We ran PBEsol on trigonal Nb<sub>2</sub>S<sub>2</sub>SeTe (space group P3m1, no. 156) (P3m1 ordering, 8% unlike pairs) and found that its density of states N(E) averaged over approximately E<sub>F</sub> ± 0.4 eV is 0.688 states/eV per atom.
We ran PET-OMat-S (machine-learned potential) on δ-hafnium(III) nitride and found that its bulk modulus is 255 GPa. When it is measured, the bulk modulus is 306 GPa (rock salt).
We ran LDA on hexagonal La<sub>3</sub>ScGe<sub>3</sub> (space group P-6m2, no. 187) (at 4.5 GPa) and found that its unit-cell edge length a is 4.547 Å, its c-axis lattice parameter is 9.828 Å, its D<sub>calc</sub> is 6.414 g/cm³, its average nearest-neighbor distance is 2.875 Å, its shortest La–neighbor distance in the first coordination shell is 2.951 Å and its distance from La to its farthest first-shell neighbor is 3.281 Å.
We ran HSE06@PBE on monoclinic SnSi<sub>2</sub>O<sub>6</sub> (space group C2, no. 5) ((001)-plane biaxial strain: -1.6%) and found that its theoretical band gap is 5.10 eV.
When cubic Sc<sub>6</sub>Ni<sub>7</sub>Ga<sub>16</sub> (space group Fm-3m, no. 225) is calculated with PBE, the volume is 15.4 Å^3/atom.
When tetragonal SiPb (space group I-4m2, no. 119) is calculated with WC, the density of states N(E) averaged over approximately E<sub>F</sub> ± 0.2 eV is 0.491 states/eV per atom and the average v<sub>F</sub> is 11.36 10⁵ m/s.
When InGaAs2 (space group P3m1) (-1.6% biaxial strain in the (0001) plane) is calculated with r2SCAN, the lowest optical phonon frequency at Γ (imaginary shown as negative) is 36.87 cm-1.
We ran PBE on orthorhombic Sn<sub>2</sub>Cd<sub>2</sub>Se<sub>3</sub>Te (space group Pmmm, no. 47) (at the lattice parameters of Sn<sub>2</sub>Ge<sub>2</sub>Se<sub>3</sub>Te) and found that its average nearest-neighbor distance is 2.937 Å and its average of the 6 shortest interatomic distances from the Cd site is 2.987 Å.
We ran PBE on orthorhombic SrPbTi<sub>2</sub>O<sub>6</sub> (space group Pmm2, no. 25) (at the lattice parameters of SrPbZr<sub>2</sub>O<sub>6</sub>) and found that its average nearest-neighbor distance is 2.053 Å and its average of the 6 shortest interatomic distances from the Ti site is 2.119 Å.
When orthorhombic RbFeSiO<sub>4</sub> (space group Pna2<sub>1</sub>, no. 33) is calculated with PBE+U, the net magnetization is 0.00 μB/atom.
When In3GaAs4 (space group Amm2) (at 2 GPa) is calculated with PBE, the volume is 27.1 Å^3/atom.
We ran SevenNet-0 (machine-learned potential) on Mn2FeCo9 (space group P4/mmm) and found that its shear modulus (VRH average) is 62.18 GPa, its E<sub>VRH</sub> is 161.3 GPa, its c<sub>11</sub> is 173.1 GPa, its c<sub>12</sub> is 112.2 GPa, its c<sub>13</sub> is 110.5 GPa and its c<sub>33</sub> is 181.2 GPa.
When orthorhombic MgZnSiO<sub>4</sub> (space group I2<sub>1</sub>2<sub>1</sub>2<sub>1</sub>, no. 24) is calculated with MACE-MPA-0 (machine-learned potential), the shear modulus (VRH average) is 42.35 GPa, the E<sub>VRH</sub> is 112.9 GPa, the ν<sub>H</sub> is 0.333, the longitudinal wave speed c<sub>L</sub> in a polycrystal is 6.799 km/s, the polycrystalline transverse sound velocity is 3.404 km/s and the Θ<sub>D</sub> (elastic) is 499.4 K.
When orthorhombic AgInBi (space group Imm2, no. 44) (uniaxial strain ∥ [010]: +2%, transverse dimensions constant) is calculated with r2SCAN, the density of states N(E) averaged over approximately E<sub>F</sub> ± 0.2 eV is 0.404 states/eV per atom, the average v<sub>F</sub> is 10.04 10⁵ m/s and the σ (uniaxial, tension positive) is 1.255 GPa.
We ran PBEsol on monoclinic MgZnO<sub>2</sub> (space group Pm, no. 6) (sheared by +2.25% between the [001] and [010] axes) (remark: doubtful) and found that its directionally averaged hole effective mass (harmonic mean) is 0.776 mₑ.
When beta-quartz silicon(IV) oxide is calculated with r2SCAN, the theoretical smallest direct gap is 6.400 eV. When SiO2 (P42/mnm) is measured, the optical gap is 8.75 eV (single crystal, 290 K, optical absorption threshold).
When orthorhombic TiWSi<sub>4</sub> (space group Amm2, no. 38) is calculated with PET-OMat-S (machine-learned potential), the formation enthalpy is -0.25 eV/atom.
We ran rSCAN on chalcopyrite zinc germanium diarsenide (space group I-42d, no. 122) and found that its theoretical band gap is 0.60 eV. In the lab, ZnGeAs2 (I-42d) shows a band gap of 1.15 eV (chalcopyrite, at Γ).
We ran PBE on NiCu4 (space group C2/m) (-1.5% biaxial strain in the (001) plane) and found that its density of states N(E) averaged over approximately E<sub>F</sub> ± 0.2 eV is 0.467 states/eV per atom, its strain-induced change in total energy is 3.495 meV per atom and its average in-plane stress (tensile positive) is -3.175 GPa.
We ran PBE on tetragonal In<sub>2</sub>AlAs<sub>3</sub> (space group I-4m2, no. 119) (at the lattice parameters of In<sub>2</sub>AlP<sub>3</sub>) and found that its c<sub>33</sub> is 111.5 GPa, its c<sub>44</sub> is 38.25 GPa, its ν<sub>H</sub> is 0.357, its longitudinal wave speed c<sub>L</sub> in a polycrystal is 4.840 km/s, its polycrystalline transverse sound velocity is 2.283 km/s and its Θ<sub>D</sub> (elastic) is 263.8 K.
We ran PBE+D3(BJ) on WMo3S8 (space group P-6m2) and found that its volume is 17.3 Å^3/atom.
When tetragonal TlGaBi<sub>2</sub> (space group P4/mmm, no. 123) (at the lattice parameters of TlInBi<sub>2</sub>) is calculated with PBE, the density of states N(E) averaged over approximately E<sub>F</sub> ± 0.2 eV is 0.573 states/eV per atom.
When orthorhombic LuAlZrO<sub>5</sub> (space group Amm2, no. 38) (at 6 GPa) is calculated with r2SCAN, the directionally averaged hole effective mass (harmonic mean) is 1.856 mₑ.
We ran PBE on hexagonal Zr<sub>10</sub>Al<sub>3</sub>Sb<sub>3</sub> (space group P-62m, no. 189) ((0001)-plane biaxial strain: +1.2%) and found that its density of states N(E) averaged over approximately E<sub>F</sub> ± 0.4 eV is 0.654 states/eV per atom, its strain-induced change in total energy is 5.187 meV per atom and its average in-plane stress (tensile positive) is 3.087 GPa.
When orthorhombic Pb<sub>2</sub>Si (space group Imm2, no. 44) (-0.75% [100] uniaxial strain) is calculated with LDA, the volume is 32.6 Å^3/atom.
When monoclinic Zn<sub>2</sub>InAl<sub>3</sub>O<sub>8</sub> (space group Cm, no. 8) (+1% [100] uniaxial strain) is calculated with HSE06@PBE, the theoretical smallest direct gap is 3.896 eV.
We ran PBE on rhombohedral Li<sub>8</sub>HfO<sub>6</sub> (space group R-3, no. 148) (+1% [0001] uniaxial strain) and found that its volume is 9.0 Å^3/atom.
We ran PBE on orthorhombic ScPb<sub>2</sub>TaO<sub>6</sub> (space group Pmm2, no. 25) and found that its formation enthalpy is -2.36 eV/atom.
We ran r2SCAN on Hf2WMo3N6 (space group P3m1) (-0.8% uniaxial strain along [0001]) and found that its volume is 10.6 Å^3/atom.
When a 2D sheet of cobaltous chloride (under an in-plane biaxial strain of +2.4%) is calculated with MACE-MPA-0 (machine-learned potential), the lowest optical phonon frequency at Γ (imaginary shown as negative) is 134.9 cm-1.
We ran PBE on B1 aluminium nitride (at 1.5 GPa) and found that its volume is 8.4 Å^3/atom. Experiment gives AlN (P63mc) at ambient pressure a volume of 10.43 Å³/atom (diffraction).
When rhombohedral MgAl<sub>2</sub>ZrO<sub>6</sub> (space group R32, no. 155) (at 4.5 GPa) is calculated with HSE06@PBE, the theoretical band gap is 5.67 eV.